Simulation summary

[PET-OMat-S (machine-learned potential)] Fe3Co2 [C2/m]: bulk modulus B0 = 175 GPa
[PBEsol] Nb [Im-3m]: bulk modulus B0 = 183 GPa [observed: bulk modulus 170.2 GPa (bcc)]
[MACE-MPA-0 (machine-learned potential)] zinc-blende gallium(III) nitride: bulk modulus B0 = 153 GPa [observed: GaN (wurtzite, P63mc): bulk modulus 195 GPa]
[PBE] L12 Pd3Pt: bulk modulus B0 = 189 GPa
[GFN1-xTB (tight binding)] GaP [R-3m]: bulk modulus B0 = 60 GPa [observed: GaP (F-43m): bulk modulus 88.8 GPa (single crystal, 300 K, from single-crystal elastic constants)]
[RPBE] rock-salt yttrium antimonide: bulk modulus B0 = 57 GPa [observed: bulk modulus 58 GPa]
[SevenNet-0 (machine-learned potential)] Na6SbBi [P-6m2]: bulk modulus B0 = 17 GPa
[LDA] B2 PdAl [Pm-3m]: bulk modulus B0 = 183 GPa
[PET-OMat-S (machine-learned potential)] Sc3HfRu8 [R3m]: bulk modulus B0 = 200 GPa
[PET-MAD-S 1.6 (machine-learned potential)] Ba2HfPbO6 [P4/mmm]: bulk modulus B0 = 139 GPa
[PBEsol] In2GaAlO6 [P-6m2]: bulk modulus B0 = 191 GPa
[PBEsol] AlB2-type molybdenum diboride: bulk modulus B0 = 321 GPa [observed: bulk modulus 317 GPa (powder, synchrotron XRD in a diamond anvil cell to 32.1 GPa)]
[vdW-DF2] In2AlAs3 [P3m1]: bulk modulus B0 = 42 GPa
[PET-OMAD-S (machine-learned potential)] MgPbSSe [R3m]: bulk modulus B0 = 59 GPa
[MACE-MPA-0 (machine-learned potential)] Ga5AlAs5Sb [P3m1]: bulk modulus B0 = 62 GPa
[PBEsol] CaMg2 [P63/mmc]: bulk modulus B0 = 31 GPa [observed: bulk modulus 31.4 GPa (Voigt average from measured stiffnesses)]
[PET-MAD-S 1.6 (machine-learned potential)] NbMoCN [P3m1]: bulk modulus B0 = 308 GPa
[PET-MAD-S 1.6 (machine-learned potential)] cesium fluorosilicate [Fm-3m]: bulk modulus B0 = 20 GPa
[PET-OMat-S (machine-learned potential)] CoNi2B3 [Cmcm]: bulk modulus B0 = 270 GPa
[MACE-MPA-0+D3(BJ) (machine-learned potential)] PbTi2SnO6 [P4/mmm]: bulk modulus B0 = 193 GPa
[AM05] rock-salt tantalum monocarbide [Fm-3m]: bulk modulus B0 = 347 GPa [observed: bulk modulus 344 GPa (room-temperature experiment of Brown et al. 1966)]
[PET-OMat-S (machine-learned potential)] ordered Sn0.0625Ge0.0625Si0.875 [P-42m]: bulk modulus B0 = 81 GPa
[PET-MAD-S 1.6 (machine-learned potential)] ordered In0.5Al1.5BN3 [P3m1]: bulk modulus B0 = 209 GPa
[PBEsol] MgO [P42/mnm], on the lattice of ZnO: bulk modulus B0 = 116 GPa [observed: unstrained MgO (phase not stated): bulk modulus 163.9 GPa (single crystal, 173 K, from single-crystal elastic constants)]
[SevenNet-l3i5 (machine-learned potential)] HfZrTi2Si4 [Pm]: bulk modulus B0 = 145 GPa
[MACE-MPA-0 (machine-learned potential)] SrNbAsO6 [P312]: bulk modulus B0 = 93 GPa
[MACE-MPA-0 (machine-learned potential)] Fe2CuNi [P3m1]: bulk modulus B0 = 141 GPa
[PBE] silver sulphide [Cmcm]: bulk modulus B0 = 25 GPa
[PET-OMAD-S (machine-learned potential)] Ga4Al2N5P [P3m1]: bulk modulus B0 = 157 GPa
[PET-OMat-S (machine-learned potential)] Rh4CoAl3 [P3m1]: bulk modulus B0 = 176 GPa
[PBEsol] Cs2LiLaI6 [Fm-3m]: bulk modulus B0 = 15 GPa
[PET-OMat-S (machine-learned potential)] HfWO5 [Pm]: bulk modulus B0 = 117 GPa